Calculated properties

We ran PET-OMAD-S (machine-learned potential) on ordered Cs1.5Na1.5Bi (P3m1, trigonal) and found that its volume is 43.6 Å³/atom.
We ran DFT-r2SCAN on HfO4Sn2 (P4_2/mbc, tetragonal) and found that its volume is 17.2 Å³/atom.
When AuCaGa6 (P4/mmm, tetragonal) (+3% (001) biaxial strain) is calculated with DFT-PBEsol, the volume is 20.0 Å³/atom.
We ran DFT (LDA) on double perovskite Ba2CdWO6 (Fm-3m) and found that its volume is 14.0 Å³/atom.
We ran DFT-r2SCAN on As2CdLi4 (R-3m, rhombohedral) and found that its volume is 16.9 Å³/atom.
When BaCu4Sr2 (Immm, orthorhombic) is calculated with DFT-PBEsol, the volume is 25.4 Å³/atom.
We ran DFT-PBEsol on CuPdPtSc (Pmmm, orthorhombic) and found that its volume is 14.7 Å³/atom.
When Mo3PtS7Te (Pm, monoclinic) (-2.4% [100] uniaxial strain) is calculated with GFN1-xTB (tight binding) (remark: doubtful: it relaxed to a cell whose proportions differ from the given one's by over 8%), the volume is 18.5 Å³/atom.
We ran DFT-HSE06 on In4GaN5 (I-4) (+1.2% biaxial strain in the (001) plane) and found that its volume is 14.7 Å³/atom.
When ScGaN2 (P3m1) (at 1.5 GPa) is calculated with DFT-PBEsol, the volume is 12.7 Å³/atom.
We ran DFT-r2SCAN on Co2Fe5Pt (R3m, rhombohedral) (+3% (0001) biaxial strain) and found that its volume is 12.7 Å³/atom.
We ran DFT-PBEsol on cubic TiS2 (Fd-3m) (-0.8% uniaxial strain along [001]) and found that its volume is 18.5 Å³/atom. Experiment gives unstrained TiS2 (C2/m) a volume of 39.12 Å³/atom (diffraction).
When Ba2HfO8Pb4 (I4/mmm, tetragonal) (under an applied pressure of 3 GPa) is calculated with DFT-r2SCAN, the volume is 18.3 Å³/atom.
We ran rVV10 on C26H10N4 (P-1, triclinic) (under an applied pressure of 8 GPa) (remark: doubtful: the cell isn't fully relaxed) and found that its volume is 8.3 Å³/atom. Measurements on C26H10N4 (P-1) at ambient pressure find a volume of 12.45 Å³/atom (100 K, diffraction).
We ran DFT (LDA) on PtSSe3Zr (Pm, monoclinic) and found that its volume is 20.5 Å³/atom.
When KO (Cmce) (-0.75% uniaxial strain along [100]) is calculated with DFT-PBEsol, the volume is 18.5 Å³/atom. In the lab, unstrained KO (Cmce) shows a volume of 19.10 Å³/atom (diffraction).
We ran PET-OMat-S (machine-learned potential) on BeGePb2Te4 (Cmmm, orthorhombic) and found that its volume is 31.4 Å³/atom.
We ran DFT-r2SCAN on Mo4CuGeC2 (P-6m2) and found that its volume is 13.0 Å³/atom.
When antifluorite K2ReCl6 (Fm-3m) (-1.5% uniaxial strain along [001]) is calculated with DFT-PBEsol (remark: not the ground state), the volume is 25.8 Å³/atom. Measurements on unstrained K2ReCl6 (Fm-3m) find a volume of 26.64 Å³/atom (diffraction).
We ran mBEEF on InSr2Te4Y (P2/m, monoclinic) and found that its volume is 36.0 Å³/atom.
We ran SOGGA on Pt2SiSn (Fdd2) and found that its volume is 17.3 Å³/atom.
When Sr2In6Si (P-3m1) is calculated with DFT-r2SCAN, the volume is 27.2 Å³/atom.
When ordered ZrS0.2Se1.8 (P3m1, trigonal) is calculated with rVV10, the volume is 25.7 Å³/atom.
When CsMnOsO6 (P312) is calculated with CHGNet 0.3.0 (machine-learned potential), the volume is 17.3 Å³/atom.